PBEsol gives Hg4S3Te (P3m1) a single-crystal elastic constant C44 of 10.97 GPa, an isotropic Poisson ratio (VRH) of 0.381, a longitudinal sound velocity vl (polycrystalline) of 3.037 km/s, a speed of sound (shear waves, polycrystal) of 1.330 km/s and a θD from elastic constants of 147.8 K. PET-OMAD-S (machine-learned potential) predicts that TaWC (P3m1) has a single-crystal elastic constant C44 of 103.3 GPa, an isotropic Poisson ratio (VRH) of 0.309, a longitudinal sound velocity vl (polycrystalline) of 5.187 km/s, a speed of sound (shear waves, polycrystal) of 2.726 km/s and a θD from elastic constants of 386.8 K. PET-OMat-S (machine-learned potential) gives YPt4B (P6/mmm) a single-crystal elastic constant C44 of 44.70 GPa, an isotropic Poisson ratio (VRH) of 0.341, a longitudinal sound velocity vl (polycrystalline) of 4.247 km/s, a speed of sound (shear waves, polycrystal) of 2.088 km/s and a θD from elastic constants of 274.8 K. PET-OMat-S (machine-learned potential) predicts that Ta2Mo4CN5 (P3m1) has a single-crystal elastic constant C44 of 247.1 GPa, an isotropic Poisson ratio (VRH) of 0.252, a longitudinal sound velocity vl (polycrystalline) of 7.348 km/s, a speed of sound (shear waves, polycrystal) of 4.231 km/s and a θD from elastic constants of 639.9 K. PET-MAD-S 1.6 (machine-learned potential) gives W2MoV3Si3 (I4mm) a single-crystal elastic constant C44 of 83.66 GPa, an isotropic Poisson ratio (VRH) of 0.285, a longitudinal sound velocity vl (polycrystalline) of 5.975 km/s, a speed of sound (shear waves, polycrystal) of 3.276 km/s and a θD from elastic constants of 452.6 K. MACE-MPA-0 (machine-learned potential) predicts that RuPdIrSi6 (P3m1) has a single-crystal elastic constant C44 of 11.81 GPa. PET-MAD-S 1.6 (machine-learned potential) predicts that YSc2InN4 (I-4m2) has a single-crystal elastic constant C44 of 135.7 GPa. MACE-MPA-0 (machine-learned potential) gives SrMnCoAs2 (I-4m2) a single-crystal elastic constant C44 of 34.91 GPa. PET-OMat-S (machine-learned potential) gives Co2IrSi6 (P-3m1) a single-crystal elastic constant C44 of 59.88 GPa. In the lab, Ru (P63/mmc) shows a C44 of 181 GPa (hcp, 300 K). GFN1-xTB (tight binding) predicts that hcp Ru (P63/mmc) has a single-crystal elastic constant C44 of 130.5 GPa. MACE-MPA-0 (machine-learned potential) gives Pb2CGe (P3m1) a single-crystal elastic constant C44 of 18.30 GPa. PET-OMAD-S (machine-learned potential) gives Au2In3Sb (R3m) a single-crystal elastic constant C44 of 7.95 GPa. EAM (force field) gives Mg6AuCu (P4/mmm) a single-crystal elastic constant C44 of 34.49 GPa. PBE gives Y5Si3Ge (P6_3/mcm) a single-crystal elastic constant C44 of 44.63 GPa, an isotropic Poisson ratio (VRH) of 0.264, a longitudinal sound velocity vl (polycrystalline) of 5.139 km/s, a speed of sound (shear waves, polycrystal) of 2.911 km/s and a θD from elastic constants of 336.8 K. PET-OMAD-S (machine-learned potential) gives Sn2PbSi (R3m) a single-crystal elastic constant C44 of 14.59 GPa. SevenNet-l3i5 (machine-learned potential) gives Cu2NBr (P-4m2) a single-crystal elastic constant C44 of 3.48 GPa and an isotropic Poisson ratio (VRH) of 0.457. PET-OMat-S (machine-learned potential) predicts that MgCoO2 (R-3m) has a single-crystal elastic constant C44 of 95.52 GPa, an isotropic Poisson ratio (VRH) of 0.214, a longitudinal sound velocity vl (polycrystalline) of 7.546 km/s, a speed of sound (shear waves, polycrystal) of 4.552 km/s and a θD from elastic constants of 703.1 K. PET-OMat-S (machine-learned potential) gives Zr4ZnAlC2 (P-6m2) a single-crystal elastic constant C44 of 51.36 GPa. SevenNet-l3i5 (machine-learned potential) predicts that IrRhCo2 (P3m1) has a single-crystal elastic constant C44 of 97.87 GPa, an isotropic Poisson ratio (VRH) of 0.336, a longitudinal sound velocity vl (polycrystalline) of 5.528 km/s, a speed of sound (shear waves, polycrystal) of 2.745 km/s and a θD from elastic constants of 392.1 K. PBE predicts that CsCl-type rhodium aluminide has a single-crystal elastic constant C44 of 109.0 GPa, an isotropic Poisson ratio (VRH) of 0.299, a longitudinal sound velocity vl (polycrystalline) of 6.313 km/s, a speed of sound (shear waves, polycrystal) of 3.383 km/s and a θD from elastic constants of 472.2 K. SevenNet-0+D3(BJ) (machine-learned potential) gives BiInGa2O6 (P-3m1) a single-crystal elastic constant C44 of 79.18 GPa, an isotropic Poisson ratio (VRH) of 0.348, a longitudinal sound velocity vl (polycrystalline) of 5.609 km/s, a speed of sound (shear waves, polycrystal) of 2.708 km/s and a θD from elastic constants of 389.2 K. PBE gives In2TiMoO6 (P4/mmm) a single-crystal elastic constant C44 of 63.62 GPa. PET-MAD-S 1.6+D3(BJ) (machine-learned potential) gives In4Se3S (P3m1) a single-crystal elastic constant C44 of 9.05 GPa. MACE-MPA-0 (machine-learned potential) gives Zr4NbN5 (R-3m) a single-crystal elastic constant C44 of 145.2 GPa, an isotropic Poisson ratio (VRH) of 0.308, a longitudinal sound velocity vl (polycrystalline) of 7.507 km/s, a speed of sound (shear waves, polycrystal) of 3.956 km/s and a θD from elastic constants of 575.6 K. PBE predicts that ZrCu2Cd (Fm-3m) has a single-crystal elastic constant C44 of 72.94 GPa, an isotropic Poisson ratio (VRH) of 0.307, a longitudinal sound velocity vl (polycrystalline) of 4.673 km/s, a speed of sound (shear waves, polycrystal) of 2.467 km/s and a θD from elastic constants of 322.4 K. SevenNet-l3i5 (machine-learned potential) gives VAl2Ge (P4/mmm) a single-crystal elastic constant C44 of 29.45 GPa, an isotropic Poisson ratio (VRH) of 0.410, a longitudinal sound velocity vl (polycrystalline) of 5.421 km/s, a speed of sound (shear waves, polycrystal) of 2.118 km/s and a θD from elastic constants of 289.9 K. SevenNet-l3i5 (machine-learned potential) predicts that MgZn2S3 (P3m1) has a single-crystal elastic constant C44 of 20.83 GPa, an isotropic Poisson ratio (VRH) of 0.329, a longitudinal sound velocity vl (polycrystalline) of 5.460 km/s, a speed of sound (shear waves, polycrystal) of 2.756 km/s and a θD from elastic constants of 332.6 K. MACE-MPA-0 (machine-learned potential) gives Cs5AuSb2 (R-3m) a single-crystal elastic constant C44 of 3.00 GPa, an isotropic Poisson ratio (VRH) of 0.324, a longitudinal sound velocity vl (polycrystalline) of 2.132 km/s, a speed of sound (shear waves, polycrystal) of 1.088 km/s and a θD from elastic constants of 101.1 K. As measured, ZnTe (F-43m) has a Poisson's ratio of 0.3 (isotropic average of measured elastic constants), a longitudinal speed of sound of 3.8 km/s (298 K) and a Debye temperature of 223 K. MACE-MPA-0 (machine-learned potential) predicts that hexagonal zinc telluride (P6_3mc) has a single-crystal elastic constant C44 of 17.80 GPa, an isotropic Poisson ratio (VRH) of 0.306, a longitudinal sound velocity vl (polycrystalline) of 3.729 km/s, a speed of sound (shear waves, polycrystal) of 1.971 km/s and a θD from elastic constants of 211.2 K. PET-OMat-S (machine-learned potential) predicts that W2ReO9 (P4/mmm) has a single-crystal elastic constant C44 of 71.36 GPa. PBE predicts that HfAs (Fm-3m) has a single-crystal elastic constant C44 of 30.57 GPa, an isotropic Poisson ratio (VRH) of 0.297, a longitudinal sound velocity vl (polycrystalline) of 4.426 km/s, a speed of sound (shear waves, polycrystal) of 2.381 km/s and a θD from elastic constants of 291.6 K. SevenNet-l3i5 (machine-learned potential) gives silver aluminium telluride (R-3m) a single-crystal elastic constant C44 of 4.22 GPa, an isotropic Poisson ratio (VRH) of 0.420, a longitudinal sound velocity vl (polycrystalline) of 3.071 km/s, a speed of sound (shear waves, polycrystal) of 1.137 km/s and a θD from elastic constants of 130.9 K.